Calculated properties

## (100) Mg<sub>2</sub>ZnO<sub>3</sub> surface (C2/m), thickness t = 6.4 Å
DFT (PBE) results
VBM depth below vacuum: 5.15 eV

## (11-20) ordered In<sub>0.2</sub>Ga<sub>0.8</sub>Sb surface (R3m), thickness t = 8.8 Å
RPBE results
VBM depth below vacuum: 4.34 eV

## Bi2Sb4Se6Te3, sheet
HSE06 hybrid DFT results
VBM depth below vacuum: 5.82 eV

## (100) CdSn<sub>2</sub>O<sub>3</sub> surface (C2/m), thickness t = 13.7 Å
DFT (PBE) results
VBM depth below vacuum: 4.21 eV

## r-boron nitride (R3m), free-standing 2D crystal, 3-layer
PBE0@PBE results
remark: doubtful
VBM depth below vacuum: 6.78 eV

## (100) Si<sub>3</sub>CGe<sub>2</sub> surface (Imm2), thickness t = 3.6 Å
DFT-LDA results
VBM depth below vacuum: 5.12 eV

## Tl2O, sheet
DFT-LDA results
VBM depth below vacuum: 4.94 eV

## Rb4IrAuC4 (P-3m1), (11-20) surface, 8.3 Å film
DFT (PBE) results
VBM depth below vacuum: 2.17 eV

## (11-20) titania surface (P6<sub>2</sub>22), thickness t = 12.4 Å
r2SCAN meta-GGA results
VBM depth below vacuum: 7.63 eV
experiment: TiO2 (phase not stated): ionisation energy = 7.3 eV

## 3R-tungsten disulphide (R3m), free-standing 2D crystal, 2-layer
rev-vdW-DF2 results
remark: doubtful
VBM depth below vacuum: 5.41 eV
experiment: WS2 (R3m): ionisation energy = 5.74 eV (film, 1 layer)

## Ga<sub>3</sub>SbTe<sub>6</sub>, free-standing 2D crystal
AM05 results
remark: doubtful
VBM depth below vacuum: 4.64 eV

## 2H β-gallium(II) selenide, free-standing 2D crystal, 3-layer
DFT (PBEsol) results
VBM depth below vacuum: 5.34 eV
experiment: GaSe (phase not stated): ionisation energy = 5.4 eV

## (11-20) sodium bismuth disulfide surface (R-3m), thickness t = 4.1 Å
revPBE results
VBM depth below vacuum: 4.84 eV

## Li2ClF (P4/mmm), (110) surface, 4.8 Å film
DFT (PBE) results
remark: doubtful: the cells may differ in a second way, such as a distortion that only some of them made, so their differences needn't come from the stated change
VBM depth below vacuum: 7.69 eV

## clausthalite (lead(II) selenide), (001) surface plane, thickness t = 9.3 Å
HSE06 hybrid DFT results
VBM depth below vacuum: 4.68 eV

## (11-20) wurtzite indium(III) arsenide surface (P6<sub>3</sub>mc), thickness t = 8.5 Å
DFT (PBE) results
VBM depth below vacuum: 5.04 eV
experiment: InAs (F-43m): ionisation energy = 5.3 eV (photoemission threshold)

## ordered InSe<sub>0.5</sub>S<sub>0.5</sub> (P-3m1), free-standing 2D crystal, number of layers: 1
HSE06 hybrid DFT results
remark: doubtful
VBM depth below vacuum: 6.63 eV

## (100) TlSe-type thallium indium sulfide surface, thickness t = 15.5 Å
HSE06@PBE results
VBM depth below vacuum: 6.33 eV

## (100) Cs<sub>2</sub>TiBrICl<sub>4</sub> surface (I4mm), thickness t = 14.8 Å
r2SCAN meta-GGA results
VBM depth below vacuum: 6.36 eV

## GaTeCl (Pnnm), free-standing 2D crystal, 2-layer
PBEsol+D3(BJ) results
VBM depth below vacuum: 6.30 eV

## GeSiO4 (Pmn21), (100) surface, 7.0 Å film
DFT (PBEsol) results
VBM depth below vacuum: 6.94 eV

## SnSb2Te4, sheet
HSE06@PBE results
VBM depth below vacuum: 5.00 eV

## Hf2ZrS4Te2, sheet
DFT (PBEsol) results
VBM depth below vacuum: 5.47 eV

## (11-20) Y<sub>2</sub>ScAlO<sub>6</sub> surface (P-6m2), thickness t = 7.0 Å
r2SCAN meta-GGA results
VBM depth below vacuum: 5.33 eV